First-principles data

DFT-LDA predicts that Ag4AuBi in C2, #5 has a cell volume per atom of 18.0 Å³ per atom.
r2SCAN meta-GGA gives C substituting for N in BN in Fmm2 (1 in 12) a total spin magnetic moment of the cell of 1 Bohr magnetons and a largest single-site spin moment (m_max) of 0.196 Bohr magnetons.
PET-OMat-S (machine-learned potential) predicts that the ZnZr2 (101) surface in I4/mmm, #139 (9.5 Å thick film) has a surface formation energy of 1.66 J/m2.
DFT (PBEsol) gives a sheet of TaVO5 in P21/m (2 layers) a VBM depth below vacuum of 8.55 eV.
GFN1-xTB (tight binding) gives Pb6ZnSnSe3Te5 in Amm2 a maximum zone-centre vibrational frequency of the computational cell of 182.0 cm⁻¹.
DFT (PBEsol) gives the AlB2-type NbB2 (11-20) surface (10.8 Å thick film) an average nearest-neighbor distance of 1.980 Å, a distance between the top and bottom atomic planes of the slab of 9.275 Å and a minimum atomic pair distance r_min of 1.733 Å.
r2SCAN+D3(BJ)-ATM predicts that a neutral Ba vacancy in Ba2BiTaO6 in Pm (30-atom cell) has a theoretical widest gap in the density of states around EF of 2.664 eV and a theoretical energy gap between occupied and unoccupied states of 0.253 eV. Experiment gives Ba2BiTaO6 (R-3) a band gap of 3.2 eV (film, 40 nm, optical absorption).
DFT (PBEsol) gives HfTaCN in P1 a mean density of states in a window of roughly ±0.4 eV centred on EF of 0.255 states/eV per atom.
rVV10 predicts that an iodine atom occupying a tellurium lattice site in PbSnSe2Te in R3m, #160 (1 out of 7) has a mean density of states in a window of roughly ±0.4 eV centred on EF of 0.503 states/eV per atom.
r2SCAN+rVV10 predicts that the NiAl3 (11-20) surface in R-3m, #166 (5.7 Å thick film) has a workfunction of 4.40 eV.
r2SCAN meta-GGA predicts that the neutral barium vacancy (site 1 of 2) in Ba2BiSbO4Cl2 in Amm2, #38 (pure-element reservoirs, 30-atom supercell) has a formation energy E_f of 8.70 eV.
revTPSS gives Ga3Al2AsSb4 in Imm2, #44 a theoretical widest gap in the density of states around EF of 0.521 eV and a theoretical energy gap between occupied and unoccupied states of 0.521 eV.
PBE+D3(BJ) predicts that a sheet of BiInSe3 in P21/m (1 layer) has a VBM depth below vacuum of 5.71 eV.
PBE+D3(BJ) predicts that KNa3Ba2Sn2O8 in P1, #1 has an electron band mass of 0.34 m₀.
HSE06 hybrid DFT gives the wurtzite HgTe (10-10) surface in P6_3mc, #186 (4.0 Å thick film) a theoretical Eg of 1.63 eV. Measurements on bulk HgTe (F-43m) find a band gap of 0.0 eV (300 K).
r2SCAN meta-GGA gives the Cs (110) surface in Fm-3m, #225 (16.1 Å thick film) (remark: doubtful: it includes the strain energy of another functional's geometry) a surface formation energy of 0.08 J/m2.
DFT (PBEsol) gives the neutral hafnium vacancy (next to 6 C) in Hf2CN in R-3m, #166 (pure-element reservoirs, 32-atom supercell) a formation energy E_f of 7.99 eV.
DFT (PBEsol) gives the neutral tellurium vacancy (site 4 of 6) in a sheet of BiSb3Te6 (pure-element reservoirs, 20-atom supercell) a formation energy E_f of 1.77 eV.
DFT (PBE) gives Sb4Se3Te3 in C2/m a ΔEf of -0.19 eV/atom.
DFT (PBE) gives the (110) surface of CdZnTe2 in I-42d (11.1 Å film) an electron affinity of 3.78 eV.
HSE06@PBE gives a two-dimensional crystal of SnPtSSe3 in C2/m, #12 (2-layer-thick film) a VBM depth below vacuum of 5.98 eV.
MACE-MPA-0 (machine-learned potential) gives the HfMoAs4 (010) surface in Cm, #8 (6.7 Å thick film) a surface formation energy of 1.28 J/m2.
r2SCAN meta-GGA gives a phosphorus atom occupying a selenium lattice site (site 2 of 4) in W3MoSe8 in P-6m2, #187 (1 out of 32) (remark: doubtful: it includes the strain energy of another functional's geometry) a substitutional energy of 1.25 eV.
DFT (PBE) gives TiRuO4 in P-42_1m, #113 a mean density of states in a window of roughly ±0.4 eV centred on EF of 0.527 states/eV per atom.